DFT results

Compound	Symmetry	experimental value	Functional	Shear modulus [GPa]	Young's modulus [GPa]
CuPt-ordered GaAlAs2	R3m	-	DFT-r2SCAN	46	115
scandium nickel boride Sc<sub>4</sub>NiB<sub>6</sub>	Cmmm, No. 65	-	DFT-r2SCAN	136	321
Au2HgZn2	I4/mmm	-	r2SCAN+rVV10	12	36
TiFe<sub>6</sub>Co intermetallic	I4/mmm, No. 139	-	DFT-r2SCAN	81	210
BeB2C4N2	P-3m1	-	r2SCAN+rVV10	327	754
TiNbN2	P63/mmc	-	DFT-PBEsol	179	452
BaSrZnMoO6	F-43m	-	DFT-PBEsol	65	169
zirconium manganese nickel antimonide Zr<sub>2</sub>MnNi<sub>3</sub>Sb<sub>3</sub>	Imm2, No. 44	-	DFT-r2SCAN	66	167
HfO2	Pbca	HfO2 (P21/c): shear modulus 109.2 GPa (powder, sonic resonance at room temperature); HfO2 (monoclinic, P21/c): Young's modulus 240 GPa (298 K)	DFT-r2SCAN	81	213
Gd2TiO5	Pnma	-	DFT-r2SCAN	66	172
Co<sub>4</sub>IrPt intermetallic	P4/mmm, No. 123	-	DFT-r2SCAN	70	189
zinc manganese oxide ZnMn<sub>3</sub>O<sub>4</sub>	I-42m, No. 121	-	r2SCAN+U	29	80
VCrGaO<sub>4</sub>F	C2/m, No. 12	-	r2SCAN+U	54	139
manganese aluminum germanide Mn<sub>3</sub>Al<sub>4</sub>Ge<sub>2</sub>	Fdd2, No. 43	-	DFT-r2SCAN	39	102
tantalum oxide Ta<sub>2</sub>O<sub>3</sub>	R-3, No. 148	-	DFT-r2SCAN	77	199
yttrium tungsten oxide Y<sub>6</sub>WO<sub>12</sub>	R-3, No. 148	-	DFT-r2SCAN	73	190
Li3Pd2Be13	P-6m2	-	DFT-PBEsol	82	195
yttrium zinc hafnium nitride Y<sub>8</sub>ZnHf<sub>7</sub>N<sub>16</sub>	R-3m, No. 166	-	DFT-r2SCAN	149	363
GeSe	Cmc21	-	r2SCAN+D4	14	36
calcium hafnium nitride Ca<sub>3</sub>Hf<sub>5</sub>N<sub>8</sub>	R-3m, No. 166	-	DFT-r2SCAN	163	388
hexagonal WC	P-6m2	shear modulus 270 GPa (ceramic, typical value), Young's modulus 700 GPa (single crystal, whisker, along its axis)	DFT-PBEsol	296	715
bismuth indium sulfide BiIn<sub>2</sub>S<sub>4</sub>	Imma, No. 74	-	r2SCAN+rVV10	10	28
niobium vanadium oxide NbVO<sub>5</sub>	Pnma, No. 62	-	DFT-r2SCAN	43	115
ordered Zr<sub>0.25</sub>Ti<sub>0.75</sub>Ta<sub>4</sub>N<sub>6</sub>	P312, No. 149	-	DFT-r2SCAN	202	493
Sb<sub>2</sub>O<sub>9</sub>S<sub>2</sub>	P4<sub>1</sub>2<sub>1</sub>2, No. 92	-	DFT-r2SCAN	17	39
ordered LiW<sub>2</sub>O<sub>4</sub>I<sub>1.5</sub>Br<sub>3.5</sub>	P-1, No. 2	-	r2SCAN+rVV10	11	28
iron(III) arsenate (FeAsO<sub>4</sub>)	I4<sub>1</sub>md, No. 109	-	r2SCAN+U	105	269
Bi<sub>2</sub>TeSe<sub>2</sub>	R3m, No. 160	-	DFT-r2SCAN	14	35
osmium silicide Os<sub>4</sub>Si<sub>3</sub>	Pnma, No. 62	-	DFT-PBEsol	129	339
ordered LiIn<sub>0.5</sub>Al<sub>0.5</sub>	F-43m, No. 216	-	DFT-r2SCAN	32	78
Cs<sub>2</sub>TiSnW<sub>2</sub>O<sub>16</sub>As<sub>2</sub>	P1, No. 1	-	DFT-r2SCAN	16	40
Ca2Y3In3Te8	R-3m	-	DFT-r2SCAN	21	53